YTaO4 (P21), (100) surface, 15.3 Å film
functional: HSE06@PBE
computed bandgap: 4.79 eV
experiment: bulk YTaO4 (phase not stated): optical gap 5.0 eV (luminescence excitation spectrum)

ReSTe (F-43m), (001) surface, 5.1 Å film
functional: RPBE
computed bandgap: 0.00 eV

tetragonal tantalum phosphide (I41md, #109)
functional: HSEsol
remark: doubtful: the step to a band edge, which was taken from another method's bands, may not hold here
computed bandgap: 0.00 eV
experiment: band gap 0 eV (metallic, no gap)

La2Si3N4O3 (P-421m), (100) surface, 11.7 Å film
functional: DFT-PBEsol
computed bandgap: 1.89 eV

rhombohedral Na4O12I3Br (R3, #146)
functional: DFT-PBEsol
computed bandgap: 3.83 eV

zincblende Si0.5Ge0.5, (110)-oriented surface, H-terminated 3.9 Å slab
functional: DFT-PBE
computed bandgap: 2.16 eV
experiment: Si0.5Ge0.5 (alloy, amorphous): optical gap 1.45 eV (film, hydrogenated a-Si,Ge:H, about 50 at.% Ge, glow discharge, Tauc plot)

tetragonal lanthanum oxytelluride (I4/mmm, #139), (101)-oriented surface, 7.9 Å thin film
functional: DFT-HSE06
computed bandgap: 2.09 eV

orthorhombic aluminum oxychloride (Pmmn, #59), 2D sheet, 2L
functional: HSE06@PBE
computed bandgap: 7.48 eV